Task: estimate the PBEsol result for Li4Si2SeS5 (Cm).
Answer: crystal density 2.257 g/cm^3, average nearest-neighbor distance 2.217 Å, lattice constant a 6.781 Å, b-axis lattice constant 11.56 Å, unit-cell edge length c 6.068 Å and β angle of the conventional unit cell 91.12 °

Q: What does HSE06 give for Cs4Au2Cu2TeSe2S (P1, No. 1)?
A: The crystal density is 4.711 g/cm^3, the average nearest-neighbor distance is 2.761 Å, the lattice constant a is 7.816 Å, the b-axis lattice constant is 7.822 Å, the unit-cell edge length c is 8.375 Å and the average bond length from S to its 2 closest atoms is 2.251 Å.

Q: What does r2SCAN+D3(BJ) give for SnSTe (Pmc21, No. 26)?
A: The crystal density is 5.545 g/cm^3, the average nearest-neighbor distance is 2.707 Å, the lattice constant a is 3.895 Å, the b-axis lattice constant is 6.676 Å and the average bond length from Te to its 3 closest atoms is 2.899 Å.

Task: estimate the r2SCAN result for Hf3Ti2NbCoSb2 (Amm2, No. 38).
Answer: crystal density 9.950 g/cm^3, average nearest-neighbor distance 2.720 Å, lattice constant a 3.445 Å, b-axis lattice constant 13.13 Å, unit-cell edge length c 7.578 Å and average bond length from Ti to its 13 closest atoms 3.114 Å

Q: What does r2SCAN give for Sc4TaP4N (Immm, No. 71)?
A: The crystal density is 4.980 g/cm^3, the average nearest-neighbor distance is 2.477 Å, the lattice constant a is 3.533 Å, the b-axis lattice constant is 5.125 Å, the unit-cell edge length c is 18.36 Å and the average bond length from N to its 6 closest atoms is 2.414 Å.

Q: What does PBEsol give for TiMnPdCd (Pmmm) (remark: doubtful)?
A: The crystal density is 8.816 g/cm^3, the average nearest-neighbor distance is 2.686 Å, the average bond length from Mn to its 12 closest atoms is 2.790 Å and the average bond length from Pd to its 12 closest atoms is 2.790 Å.

Task: estimate the r2SCAN result for La2YIrO7 (Ama2, No. 40).
Answer: crystal density 7.272 g/cm^3, average nearest-neighbor distance 2.107 Å, lattice constant a 7.582 Å, b-axis lattice constant 7.456 Å, unit-cell edge length c 10.84 Å and average bond length from La to its 4 closest atoms 2.406 Å

Q: What does r2SCAN+D3(BJ) give for CaAgTeCl (C2/m)?
A: The crystal density is 4.939 g/cm^3, the average nearest-neighbor distance is 2.824 Å and the average bond length from Cl to its 3 closest atoms is 2.817 Å.

Q: What does r2SCAN+D3(BJ) give for AlGaSe2 (Cm)?
A: The crystal density is 4.265 g/cm^3, the average nearest-neighbor distance is 2.435 Å, the lattice constant a is 6.519 Å, the b-axis lattice constant is 11.29 Å, the unit-cell edge length c is 8.370 Å and the β angle of the conventional unit cell is 105.0 °.

Task: estimate the r2SCAN result for Zr4Pt4Si3Ge (Pm, No. 6).
Answer: crystal density 10.88 g/cm^3, average nearest-neighbor distance 2.581 Å, lattice constant a 6.650 Å, b-axis lattice constant 3.930 Å, unit-cell edge length c 7.603 Å and β angle of the conventional unit cell 90.39 °

Q: What does HSE06 give for Ga6As5Sb (Cm, No. 8)?
A: The crystal density is 5.245 g/cm^3, the average nearest-neighbor distance is 2.474 Å, the lattice constant a is 7.047 Å, the b-axis lattice constant is 12.21 Å, the unit-cell edge length c is 7.124 Å and the β angle of the conventional unit cell is 109.2 °.

Q: What does r2SCAN give for SRO (R-3m, No. 166)?
A: The crystal density is 6.142 g/cm^3, the average nearest-neighbor distance is 2.138 Å, the lattice constant a is 5.573 Å, the unit-cell edge length c is 21.41 Å and the average bond length from Sr to its 12 closest atoms is 2.839 Å.
When SrRuO3 (orthorhombic, Pnma) is measured, the density is 6.484 g/cm³.

Q: What does r2SCAN give for Nb2Zr2B3 (C2/m)?
A: The crystal density is 6.355 g/cm^3, the average nearest-neighbor distance is 2.308 Å, the lattice constant a is 11.01 Å, the b-axis lattice constant is 3.271 Å, the unit-cell edge length c is 5.879 Å and the β angle of the conventional unit cell is 98.32 °.

Q: What does r2SCAN give for NbZrTi2As2 (Cmcm, No. 63)?
A: The crystal density is 7.008 g/cm^3, the average nearest-neighbor distance is 2.688 Å, the lattice constant a is 5.308 Å, the b-axis lattice constant is 14.44 Å, the unit-cell edge length c is 5.314 Å and the average bond length from Nb to its 5 closest atoms is 2.736 Å.

Task: estimate the r2SCAN result for B-vanadium(V) oxide (C2/c, No. 15).
Answer: crystal density 4.236 g/cm^3, average nearest-neighbor distance 1.701 Å, lattice constant a 11.88 Å, b-axis lattice constant 4.649 Å, unit-cell edge length c 5.319 Å and β angle of the conventional unit cell 103.8 °
Experimentally, it has a = 11.964, b = 4.699, c = 5.325 Å (powder, on the paper's own axes). Experimentally, V2O5 (shcherbinaite, Pmmn) has a density of 3.36 g/cm³ (synthetic).

Q: What does r2SCAN give for Al8PNAs2Bi2Sb2 (Pm, No. 6)?
A: The crystal density is 4.427 g/cm^3, the average nearest-neighbor distance is 2.373 Å, the lattice constant a is 7.313 Å, the b-axis lattice constant is 4.214 Å, the unit-cell edge length c is 13.38 Å and the β angle of the conventional unit cell is 102.9 °.

Q: What does PBEsol give for RuAg6Ir2 (Immm)?
A: The crystal density is 13.35 g/cm^3, the average nearest-neighbor distance is 2.619 Å, the lattice constant a is 4.183 Å, the b-axis lattice constant is 7.919 Å, the unit-cell edge length c is 8.507 Å and the average bond length from Ir to its 12 closest atoms is 2.813 Å.

Q: What does HSE06 give for Ag4SiGeS6 (Cm)?
A: The crystal density is 4.537 g/cm^3, the average nearest-neighbor distance is 2.274 Å, the lattice constant a is 7.039 Å, the b-axis lattice constant is 11.84 Å, the unit-cell edge length c is 6.363 Å and the β angle of the conventional unit cell is 90.62 °.

Q: What does r2SCAN give for Ba4Ca8Al3Pb (Cm)?
A: The crystal density is 2.982 g/cm^3, the average nearest-neighbor distance is 3.325 Å, the lattice constant a is 10.68 Å, the b-axis lattice constant is 18.11 Å, the unit-cell edge length c is 7.180 Å and the β angle of the conventional unit cell is 111.8 °.

Task: estimate the r2SCAN result for SrYPd2 (Pm, No. 6).
Answer: crystal density 6.532 g/cm^3, average nearest-neighbor distance 2.924 Å, average bond length from Y to its 7 closest atoms 3.061 Å and average bond length from Sr to its 7 closest atoms 3.129 Å

Task: estimate the PBEsol result for TiAl4 (I4/m, No. 87).
Answer: crystal density 3.261 g/cm^3, average nearest-neighbor distance 2.733 Å, lattice constant a 6.456 Å, unit-cell edge length c 3.806 Å and average bond length from Al to its 12 closest atoms 2.828 Å

Q: What does r2SCAN give for CuAg3Ge4P4S4 (R3m)?
A: The crystal density is 4.638 g/cm^3, the average nearest-neighbor distance is 2.259 Å, the lattice constant a is 7.645 Å, the unit-cell edge length c is 19.73 Å, the average bond length from Cu to its 4 closest atoms is 2.321 Å and the average bond length from Ag to its 4 closest atoms is 2.468 Å.

Task: estimate the r2SCAN result for Na3Li3ZnNi2O6 (P31m, No. 157).
Answer: crystal density 3.870 g/cm^3, average nearest-neighbor distance 2.023 Å, lattice constant a 5.674 Å, unit-cell edge length c 5.672 Å, average bond length from Zn to its 4 closest atoms 1.987 Å and average bond length from Ni to its 4 closest atoms 1.971 Å

Q: What does HSE06 give for Cd8S6TeSe (Pm, No. 6)?
A: The crystal density is 4.976 g/cm^3, the average nearest-neighbor distance is 2.571 Å, the lattice constant a is 7.347 Å, the b-axis lattice constant is 4.244 Å, the unit-cell edge length c is 14.11 Å and the β angle of the conventional unit cell is 100.0 °.